Simulation summary

Calculations on monazite LaPO₄ with DFT (LDA) yield a formation energy of -3.39 eV/atom. Experimentally, it has a formation enthalpy of -1912.5 kJ/mol (monoclinic, 298 K).
With DD-r2SCANH with spin-orbit coupling, we obtain for chalcopyrite AgAlTe₂ (using the r2SCAN-rVV10 relaxed structure) a theoretical least direct gap of 2.24 eV. In experiments on it, the band gap is 2.27 eV.
Calculations on scheelite-type BaMoO4 in I41/a with r2SCANh yield a theoretical least direct gap of 5.44 eV. In the lab, BaMoO4 (I41/a) shows an optical gap of 4.47 eV (scheelite, powder, ball-milled 30 min at 850 rpm, crystallite size 27 nm, UV-Vis absorption).
With DFT (PBE), we obtain for BaTiSi₃O₉ in P6̄c2 an isotropic shear modulus of 56.2 GPa, an isotropic Young's modulus of 144 GPa, an isotropic Poisson's ratio of 0.278, an elastic constant C11 of 176 GPa, an elastic constant C12 of 61.1 GPa and an elastic constant C13 of 74.0 GPa.
Calculations on Sc5Sn3 in P63/mcm with DFT (PBEsol) yield a formation energy of -0.74 eV/atom.
With PET-OMat (a learned potential that was trained on PBE), at its own relaxed structure and not DFT's, we obtain for Au₂HfAl in Fm3̄m a formation energy of -0.53 eV/atom.
Calculations on B20 FeGe with DFT (r2SCAN) yield a transverse speed of sound of 2.87 km/s and a Debye temperature of 400 K. In experiments on it, the Debye temperature is 390 K (cubic B20, single crystal, calorimetric, low-temperature specific heat).
Calculations on cubic CrN with RPBE (remark: in the listed cell's axes, as a mean over any domains of the calculated Pmmn structure) yield an elastic constant C11 of 498 GPa, an elastic constant C12 of 100 GPa, an elastic constant C13 of 100 GPa, an elastic constant C33 of 498 GPa, an elastic constant C44 of 126 GPa and an elastic constant C66 of 126 GPa. Experiment gives CrN (Fm-3m) a C11 of 540 GPa (film, X-ray diffraction strain analysis of a polycrystalline coating).